Within revPBE, CoPt3Cu2 (P3m1) (-3% biaxial strain in the (11-20) plane) is found to have a total magnetic moment per atom of 0.38 μ_B/atom.
sodium chromium oxide (NaCrO₂) (No. 12) (-4.5% (001) biaxial strain, out-of-plane dimension fixed) was studied in PBEsol, where its total magnetic moment per atom equals 0.00 μ_B/atom.
Sr₂VO₃F (No. 129) was studied in PBE+U, where its total magnetic moment per atom equals 0.29 μ_B/atom.
Within PBEsol, CoAgNi (No. 156) (-2.25% uniaxial deformation along [0001], cell otherwise fixed) (remark: doubtful) is found to have a total magnetic moment per atom of 0.00 μ_B/atom.
neodymium ferrite (NdFeO₃) (No. 221) (at a pressure of 10 GPa) was studied in PBEsol (remark: not the ground state), where its total magnetic moment per atom equals 1.17 μ_B/atom.
InMn₂AlSn₂ (No. 99) (ferromagnetic (110) planes stacked antiferromagnetically) was studied in PBE, where its total magnetic moment per atom equals 0.00 μ_B/atom.
antiperovskite Co₃SnC ((001)-plane biaxial strain: -2.4%) was studied in PBE, where its total magnetic moment per atom equals 0.30 μ_B/atom.
MnFe3Pt2Pd2 (Pmmm) (-1.2% uniaxial strain along [100]) was studied in PBEsol, where its total magnetic moment per atom equals 1.65 μ_B/atom.
Within AM05, MnFeNi2 (C2/m) (+2% uniaxial strain along [100], other dimensions held) (remark: not the ground state) is found to have a total magnetic moment per atom of 1.47 μ_B/atom.
Within PBEsol, C15 ZrCo₂ (at the lattice parameters of ZrCr₂) (remark: doubtful) is found to have a total magnetic moment per atom of 0.39 μ_B/atom.
Within r2SCAN, Pd₃Fe (No. 221) (at the lattice parameters of Ni₃Fe) is found to have a total magnetic moment per atom of 1.07 μ_B/atom. In the lab, unstrained Pd3Fe (Cu3Au type, Pm-3m) shows a saturation moment per atom of 1 μB (approximate value).
Li₃Co₃TeO₈ (No. 12) was studied in r2SCAN, where its total magnetic moment per atom equals 0.13 μ_B/atom.
Within PBE+U, Li₄MnFe₃O₈ (No. 2) is found to have a total magnetic moment per atom of 0.06 μ_B/atom.
Within LDA, rock-salt vanadium(II) oxide is found to have a total magnetic moment per atom of 0.00 μ_B/atom.
Within LDA, C1b MnPtSb is found to have a total magnetic moment per atom of 1.34 μ_B/atom. Measurements on it find a saturation moment per atom of 1.36 μB (polycrystal, 100 K, magnetometry).
Within SCAN, Ti₃NbO₈ (No. 115) is found to have a total magnetic moment per atom of 0.08 μ_B/atom.
Within PBEsol, SrFePt (No. 74) (uniaxially strained by -1.2% along [100]) is found to have a total magnetic moment per atom of 0.87 μ_B/atom.
Cs2NiO2 (I4/mmm) (on the lattice of Rb2NiO2) was studied in PBE, where its total magnetic moment per atom equals 0.40 μ_B/atom.
Within r2SCAN, Co₃Pt₂Cu₃ (No. 99) (-3% (001) biaxial strain, out-of-plane dimension fixed) is found to have a total magnetic moment per atom of 0.79 μ_B/atom.
Fe₂Sn (No. 65) was studied in BLYP, where its total magnetic moment per atom equals 0.00 μ_B/atom.
Fe7W (Im-3m) was studied in LDA, where its total magnetic moment per atom equals 1.67 μ_B/atom.
FeCoPdNi (No. 47) (-3% uniaxial deformation along [100], cell otherwise fixed) was studied in PBE, where its total magnetic moment per atom equals 1.36 μ_B/atom. In the lab, unstrained FeCoPdNi (alloy, Fm-3m) shows a saturation moment per atom of 1.453 μB (50 K, isothermal magnetization).
Na₂CrNiO₄ (No. 74) was studied in r2SCAN, where its total magnetic moment per atom equals 0.50 μ_B/atom.
Within HSE03, a 2D form of chromium silicon tritelluride (CrSiTe₃) is found to have a total magnetic moment per atom of 0.60 μ_B/atom.